Computed values

Hf4Al2CO in P-3m1
functional: DFT (PBEsol)
D(E_F): 0.425 states/eV per atom

CdZnCl4 in I-4, -1.5% biaxial strain in the (100) plane, other dimensions held
functional: DFT (PBEsol)
CBM effective mass: 0.44 m_e

PbSi5N8 in Pm
functional: DFT-LDA
density ρ: 4.858 g/cm³
mean distance to the closest neighbouring atom: 1.756 angstrom
lattice parameter a: 7.620 angstrom
b: 2.984 angstrom
lattice parameter c: 7.837 angstrom
lattice angle β of the conventional cell: 118.1 deg

Y2Fe5Ni5 in Amm2, +2% biaxial strain in the (001) plane
functional: DFT (PBE)
lattice parameter a: 8.191 angstrom
b: 4.950 angstrom
lattice parameter c: 8.576 angstrom
density ρ: 7.168 g/cm³
mean distance to the closest neighbouring atom: 2.528 angstrom
distance from yttrium to the closest atom in its first coordination shell: 2.787 angstrom

TiO2 in P3221, -0.8% biaxial strain in the (0001) plane
functional: PET-OMAD-S (machine-learned potential)
lowest optical-branch frequency at the BZ center (negative for an imaginary mode): 25.44 1/cm

osbornite (TiN), +0.75% biaxial strain in the (110) plane
functional: DFT (PBE)
lowest optical-branch frequency at the BZ center (negative for an imaginary mode): 482.9 1/cm

HfSSe in P3m1, -1.2% biaxial strain in the (0001) plane
functional: rev-vdW-DF2
lowest optical-branch frequency at the BZ center (negative for an imaginary mode): 106.8 1/cm

InGa2AlO6 in R3, -0.75% biaxial strain in the (0001) plane
functional: HSE06@PBE
calculated energy band gap: 4.09 eV

NiI2 in C2/m
functional: r2SCAN+rVV10
total magnetic moment per atom: 0.00 μB per atom

BiAsO4 in I-4
functional: DFT (PBEsol)
heat of formation: -1.20 eV per atom
experiment: BiAsO4 (phase not stated): formation enthalpy -795.21 kJ/mol (298.15 K)

Ge4S2SeTe in Pm, +2% uniaxial strain along [100]
functional: HSE06@PBE
calculated minimum direct band gap: 1.339 eV

Ti2SiGe in Pmmm
functional: DFT-LDA
heat of formation: -0.57 eV per atom

cubic perovskite BaZrO3, +1.2% uniaxial strain along [001]
functional: MACE-MPA-0 (machine-learned potential)
V/N: 15.5 Å3/atom
experiment: unstrained BaZrO3 (Pm-3m): volume 14.73 Å³/atom (diffraction)

AgInOS in P3m1, at 1 GPa
functional: DFT (PBEsol)
V/N: 18.9 Å3/atom

Sn3SiC4 in P-43m, +1.2% biaxial strain in the (001) plane
functional: DFT (PBE)
E_strained − E_unstrained: 3.200 meV per atom
average in-plane normal stress (+ tensile, − compressive): 2.846 GPa

HgPbSb2Te5 in P3m1
functional: PW91
remark: doubtful: it includes the strain energy of another functional's geometry
heat of formation: -0.15 eV per atom

B31 NiSi, at 2.5 GPa
functional: DFT (PBEsol)
lattice parameter a: 5.093 angstrom
b: 3.345 angstrom
lattice parameter c: 5.470 angstrom
density ρ: 6.185 g/cm³
mean distance to the closest neighbouring atom: 2.258 angstrom
distance from silicon to the closest atom in its first coordination shell: 2.258 angstrom
experiment: NiSi (B31 (MnP type), Pnma) at ambient pressure: density 5.86 g/cm³; NiSi (orthorhombic Pnma): a = 5.178, b = 3.331 Å (Pnma setting, powder XRD, on the paper's own axes)

Pb2SSe in R-3m, -0.5% uniaxial strain along [1-100]
functional: DFT (PBE)
calculated minimum direct band gap: 0.456 eV
experiment: unstrained PbS0.5Se0.5 (alloy, Fm-3m): band gap 0.33 eV (300 K)

PtAuAg2Zn4 in Pmmm
functional: DFT (PBE)
V/N: 15.7 Å3/atom

BiFe2SbO6 in Cm, -2% biaxial strain in the (100) plane
functional: PW91
largest on-site spin moment: 3.820 μ_B

Sn4S5Se3 in P3m1, +3% biaxial strain in the (0001) plane
functional: GLLB-SC
CBM effective mass: 0.37 m_e

W3TiSi5 in Cm
functional: MACE-MPA-0 (machine-learned potential)
heat of formation: -0.31 eV per atom

tetradymite-type Sb2SeTe2, +1.6% biaxial strain in the (0001) plane
functional: PET-OMat-S+D3(BJ) (machine-learned potential)
remark: without LO-TO splitting
highest optical phonon frequency at Γ: 182 1/cm
experiment: unstrained Sb2SeTe2 (rhombohedral tetradymite-type, R-3m): highest zone-centre phonon 168 cm⁻¹ (300 K, polarised micro-Raman)

CoMoSi2 in P4/mmm
functional: PET-OMat-S (machine-learned potential)
remark: without LO-TO splitting
highest optical phonon frequency at Γ: 404 1/cm